DFT results

Crystal & Symmetry & Case & Functional & Result & experiment \\
\hline
trigonal SbBP2 & #156 & - & GGA-PBEsol & volume 17.3 Å³/atom & - \\
InGa7Se7S & P3m1 & +2% uniaxial strain along [11-20] & SevenNet-0+D3(BJ) (machine-learned potential) & volume 25.3 Å³/atom & - \\
rhombohedral Sr3MgPtO6 & #167 & -1.6% uniaxial deformation along [1-100] & GGA-PBE & volume 13.8 Å³/atom & unstrained Sr3MgPtO6 (R-3c): volume = 13.56 Å³/atom (293 K, diffraction) \\
rhombohedral VTiCN & #160 & +1.2% uniaxial deformation along [0001] & r²SCAN & mean transverse strain -0.247 % & - \\